First-principles data

Calculations on AlB (aluminum boride) (R-3m) with PET-OMat-S (machine-learned potential) yield a volume of 11 Å³/atom. With r²SCAN, we obtain for intermetallic La$_{2}$AgCu$_{3}$ (Pmm2) a volume of 22 Å³/atom. Calculations on LaPdZnGe2 (I-4m2) (+2% biaxial strain in the (110) plane, other dimensions held) with HSE yield a calculated band gap of 0.0 eV. With optB86b-vdW, we obtain for intermetallic LuAu$_{4}$ (I4/mmm) (using the LaAu$_{4}$ cell parameters) a density of states within about 0.2 eV of the Fermi level of 0.416 states/eV per atom. Calculations on Zr4S2Te5Se (P1) with HSE06+D3(BJ) (remark: doubtful: it includes the strain energy of another functional's geometry) yield an energy of formation of -1.3 eV/atom. Calculations on MgLu$_{2}$TiO$_{6}$ (magnesium lutetium titanium oxide) (R-3) with GGA-PBEsol yield a bulk modulus of 124 GPa. Calculations on BiScS$_{3}$ (bismuth scandium sulfide) (P2$_{1}$/m) with r²SCAN yield a hole mass (harmonic mean over directions) of 0.572 m_e. Calculations on SrPtAl (P-62m) (on the lattice of CaPtAl) with LDA yield a density of states within about 0.2 eV of the Fermi level of 0.496 states/eV per atom. With GGA-PBEsol, we obtain for intermetallic Y$_{3}$PdLiAg (I4/mmm) an energy of formation of -0.4 eV/atom. Calculations on intermetallic HfTaCd (P4/nmm) with LDA yield a volume of 19 Å³/atom. Calculations on GaAl4N2P3 (I-4m2) with LDA (remark: without LO-TO splitting) yield a top optical phonon of 601 cm-1. With GGA-PBEsol, we obtain for MgBaPO$_{4}$F (C2/c) (remark: without LO-TO splitting) a top optical phonon of 1006 cm-1. With r²SCAN+D3(BJ), we obtain for Pt$_{3}$TeS$_{3}$Se$_{2}$ (Cm) (remark: without LO-TO splitting) a top optical phonon of 310 cm-1. Calculations on Ni2Pt2Al (C2/m) with HSE yield a bulk modulus of 199 GPa. Calculations on intermetallic Co$_{2}$RuAl$_{3}$ (P4/mmm) with HSE yield a volume of 12 Å³/atom. With GGA-PBEsol, we obtain for GaIn$_{3}$P$_{3}$As (Cm) (ε$_{biax}$ = -2.4% in the (001) plane) an energy relative to the unstrained cell of 10.28 meV/atom and a mean in-plane stress, positive in tension of -2.842 GPa. With r²SCAN+SOC, we obtain for Y2Au3Si (R-3m) a volume of 20 Å³/atom. Calculations on intermetallic Y$_{2}$InGa (Amm2) with GGA-PBEsol yield a density of states within about 0.2 eV of the Fermi level of 0.869 states/eV per atom, a shear modulus (Hill average) of 37.18 GPa, a Young's modulus (Hill average) of 94.37 GPa, a Drude plasma energy (mean over directions) of 3.303 eV, a resistivity times mean free path, ρλ (mean over directions) of 16.59 10⁻¹⁶ Ω m² and a Poisson's ratio (Hill average) of 0.269. Calculations on monoclinic Ga$_{2}$S$_{3}$ (Cc) with r²SCAN (remark: without LO-TO splitting) yield a top optical phonon of 405 cm-1. In experiments on it, the highest zone-centre phonon is 407 cm⁻¹ (powder, Raman scattering). With HSE, we obtain for Ga$_{3}$Ca$_{3}$Ge$_{2}$SbO$_{14}$ (P321) (using the Sr$_{3}$Ga$_{3}$Ge$_{2}$SbO$_{14}$ cell parameters) a mean distance to the nearest neighbour of 1.898 Å and a mean distance from the Ca site to its 8 nearest neighbours of 2.664 Å. With MACE-MPA-0 (machine-learned potential), we obtain for CuAlSe$_{2}$ (copper aluminum selenide) (P4$_{2}$/m) (ε$_{biax}$ = +2.25% in the (001) plane) (remark: without LO-TO splitting) a top optical phonon of 395 cm-1. Calculations on Hf3ZrBi2P2 (P3m1) with GGA-PBEsol yield an energy of formation of -0.9 eV/atom. With HSE, we obtain for Ta3Tl (P4/mmm) a lowest optical phonon at the zone centre (negative if imaginary) of 109.8 cm⁻¹. With r²SCAN, we obtain for Ag$_{3}$NaBr$_{3}$I (Cm) a mean distance from Ag to its 4 nearest neighbours of 2.744 Å and a mean distance from Na to its 4 nearest neighbours of 2.889 Å. With HSE, we obtain for Si$_{6}$CSn$_{2}$Ge$_{3}$ (C2) (ε$_{biax}$ = -0.8% in the (001) plane) a calculated band gap of 0.5 eV. Calculations on RuC$_{2}$ (ruthenium carbide) (Immm) with r²SCAN yield a density of states within about 0.4 eV of the Fermi level of 0.261 states/eV per atom and a highest zone-centre vibration of the computed cell of 1400 cm⁻¹. Calculations on Hf$_{2}$N$_{2}$Se (Immm) with WC (remark: doubtful: it includes the strain energy of another functional's geometry) yield an energy relative to the P-3m1 structure of 55.95 meV/atom. Calculations on TiTaSb (titanium tantalum antimonide) (I4/mmm) (+3.6% shear deformation between [001] and [110]) with GGA-PBEsol yield a density of states within about 0.2 eV of the Fermi level of 0.622 states/eV per atom, an energy relative to the unstrained cell of 2.399 meV/atom and a shear stress of 1.149 GPa. With GGA-PBEsol, we obtain for HfFe5 (F-43m) (+3.6% uniaxial strain along [110]) (remark: without LO-TO splitting) a top optical phonon of 412 cm-1. Calculations on NbAg$_{2}$LiSeS$_{3}$ (Cm) with GGA-PBEsol yield a calculated band gap of 1.4 eV. Calculations on intermetallic LiCaZrAu (F-43m) with PET-OMAD-S+D3(BJ) (machine-learned potential) yield a shear modulus (Hill average) of 31.10 GPa, a Young's modulus (Hill average) of 82.27 GPa, an elastic constant C11 of 104.5 GPa, an elastic constant C12 of 63.78 GPa, an elastic constant C44 of 41.30 GPa and a Poisson's ratio (Hill average) of 0.323. Calculations on InSnBi (F-43m) with GGA-PBEsol (remark: doubtful) yield a density of states within about 0.4 eV of the Fermi level of 0.440 states/eV per atom.